First-principles data

* CsMgCl3 (cesium magnesium chloride) [No. 194]: GGA-PBEsol V/N 28 Å³ per atom
* lautite (CuAsS) [No. 62]: GGA-PBEsol V/N 19 Å³ per atom; vs experiment: volume 19.35 Å³/atom (298 K, diffraction)